DFT results

| formula | symmetry | case | method | remark | magnetic moment [μB per atom] | experimental value |
|---|---|---|---|---|---|---|
| bcc Fe | Im-3m | (110) surface, 16.0 Å film | optB88-vdW | - | 2.31 | - |
| PtCuLa₄O₈ | Cmmm | - | PBEsol | - | 0.02 | - |
| indium | - | (001) slab, around 7 angstroms thick, outermost indium swapped out for nickel | PBEsol | - | 0.16 | - |
| FeNi | R3̄m | - | PW91 | - | 1.59 | Fe0.5Ni0.5 (alloy, Fm-3m): saturation moment per atom = 1.69 μB (experimental value quoted from Swartzendruber et al.) |
| TiAu2 | I4/mmm | - | r2SCAN | - | 0.16 | - |
| rutile vanadium dioxide | - | (100) facet, film 11.5 angstroms in thickness | vdW-DF-cx | - | 0.33 | - |
| iron carbide | - | (100) slab, around 8 Å in thickness | revPBE | - | 1.65 | - |
| NiFe₂Co₃ | Pmm2 | - | PW91 | - | 1.77 | - |
| PbTi₃ | - | (0001) slab, around 10 angstroms thick, outermost lead swapped out for tin | PBEsol | - | 0.23 | - |
| CsCl-type iron rhodium | - | (110) facet, film 6.4 angstroms in thickness | PBE | - | 2.12 | - |
| FeMnSe₂ | P4̄m2 | - | rev-vdW-DF2 | - | 0.76 | - |
| manganese sulfide | Fm3̄m | - | PBE | - | 1.89 | - |
| L10 iron palladium | P4/mmm | (110) facet, film 5.7 angstroms in thickness | BLYP | - | 1.71 | - |
| SnFe₃ | - | (0001) slab, around 8 Å in thickness | WC | - | 1.67 | - |
| CoIr | P6₃/mmc | (101̄0) facet, film 6.9 angstroms in thickness | PBE | not the ground state; doubtful | 1.02 | - |
| β-MnNi | - | (110) facet, film 16.3 angstroms in thickness | WC | - | 2.18 | - |
| Heusler Co2MnSi | Fm-3m | - | LDA | - | 1.25 | saturation moment per atom = 1.24 μB (L2_1) |
| V₂Ti₂CN | C2/m | (100) facet, film 10.2 angstroms in thickness | PBEsol | - | 0.10 | - |
| VCr₂As₂I₂ | C2/m | - | PBEsol | - | 1.26 | - |
| ramsdellite manganese dioxide | Pnma | - | PBE | not the ground state | 1.00 | - |
| tetragonal diiron boride | - | - | BLYP | - | 1.12 | saturation moment per atom = 1.27 μB (0 K, absolute saturation) |
| L11 PtCo | R3̄m | (101̄0) facet, film 6.2 angstroms in thickness | PBEsol | - | 1.17 | - |
| FeCo | Cmme | (001) facet, film 7.9 angstroms in thickness | WC | - | 2.23 | - |
| TiW2VO8 | Cm | - | r2SCAN | - | 0.11 | - |
| iron platinum | R3̄m | (112̄0) facet, film 8.1 angstroms in thickness | PBEsol | - | 1.68 | - |
| FeSb2 | - | (010) film, about 13 Å thick, with Sn for the outermost Sb | r2SCAN | - | 0.39 | - |
| Cu₄SrBaB₄O₁₂ | I422 | - | SCAN | not the ground state | 0.18 | - |
| CoCuLaGe₂ | I4̄m2 | (100) facet, film 6.2 angstroms in thickness | PBEsol | - | 0.00 | - |
| YMnSi | P4/nmm | (100) surface, 5.8 Å film | PBEsol | - | 0.53 | - |
| CrTiSb₂ | P3̄m1 | - | PBEsol | - | 0.47 | - |
| NiPd₅ | P3̄m1 | (101̄0) facet, film 7.2 angstroms in thickness | PBE | - | 0.40 | - |
| CoMnF₄ | - | (100) slab, film thickness ca. 10 Å, Miller indices {110} in the underlying tetragonal lattice, Br substitution at the outermost F positions | PBEsol | - | 1.29 | - |